Calculated properties

We ran rVV10 on CdAuLaSb2 (space group P3m1) and found that its volume is 30.8 Å³/atom.
When α-VSr2O4 (+1.6% (100) biaxial strain) is calculated with r²SCAN, the volume is 13.3 Å³/atom. When unstrained VSr2O4 (I4/mmm) is measured, the volume is 13.22 Å³/atom (diffraction).
We ran DFT-LDA on KCu4P3 (space group R-3m) and found that its volume is 16.4 Å³/atom.
When La2LiO3H (space group Immm) is calculated with r²SCAN, the volume is 12.4 Å³/atom.
When ZnMgSr (space group P4/nmm) is calculated with PET-OMAD-S (machine-learned potential), the volume is 27.2 Å³/atom.
We ran EAM (force field) on TiAg (space group P-6m2) and found that its volume is 17.6 Å³/atom. Experimentally, TiAg (P4/mmm) has a volume of 17.17 Å³/atom (diffraction).
When ordered Ga0.5Al0.5P0.75Sb0.25 (space group R3m) is calculated with r²SCAN, the volume is 22.4 Å³/atom.
We ran GFN1-xTB (tight binding) on zincblende gallium monoarsenide (space group F-43m) and found that its volume is 24.1 Å³/atom. Experiment gives it a volume of 22.59 Å³/atom (diffraction).
When InYTe2 (space group Cm) is calculated with GGA-PBEsol, the volume is 32.4 Å³/atom.
When MgTiRhTl (space group F-43m) is calculated with DFT-LDA, the volume is 16.2 Å³/atom.
We ran SCAN on ordered Mg0.5Cd0.5S0.5Se0.5 (space group P63mc) and found that its volume is 25.5 Å³/atom.
When ordered CsK0.5Rb0.5Se (space group P-4m2) is calculated with r²SCAN, the volume is 45.9 Å³/atom.
When AlGa4N2As3 (space group R3m) is calculated with r²SCAN+SOC, the volume is 17.9 Å³/atom.
We ran PET-MAD-S 1.6 (machine-learned potential) on beta-molybdenum diboride (space group R-3m) (pressure: 2.5 GPa) and found that its volume is 9.0 Å³/atom. As measured, MoB2 (P6/mmm) at ambient pressure has a volume of 8.36 Å³/atom (diffraction).
We ran HSE on VRb2F4 (space group I4/mmm) (-1% (001) biaxial strain) and found that its volume is 17.2 Å³/atom.
When Ti4C3 (space group R3m) is calculated with GGA-PBEsol, the volume is 11.3 Å³/atom.
When GeClBr (space group C2/m) is calculated with DFT-LDA, the volume is 25.6 Å³/atom.
We ran HISS on K4Au4Se2TeS (space group Imm2) and found that its volume is 31.7 Å³/atom.
We ran r²SCAN on PbSr2GeO4 (space group Pmm2) and found that its volume is 20.6 Å³/atom.
When CsRbLi4Sb2 (space group Pmm2) is calculated with r²SCAN, the volume is 31.0 Å³/atom.
We ran r²SCAN-L on hexagonal-diamond germanium (space group P63/mmc) (initial structure: lonsdaleite) and found that its volume is 23.5 Å³/atom. Experimentally, Ge (Fd-3m) has a volume of 22.64 Å³/atom (298 K, diffraction).
When Fe2Pd3Au (space group P4/mmm) is calculated with SevenNet-l3i5 (machine-learned potential), the volume is 15.0 Å³/atom.
We ran r²SCAN on Ga2O3 (space group Pbcn) (+2% uniaxial strain along [001]) and found that its volume is 9.5 Å³/atom. In experiments on unstrained Ga2O3 (C2/m), the volume is 10.44 Å³/atom (273 K, diffraction).
We ran PET-MAD-S 1.6 (machine-learned potential) on ordered Ge0.25Si0.75 (space group Cm) and found that its volume is 20.8 Å³/atom.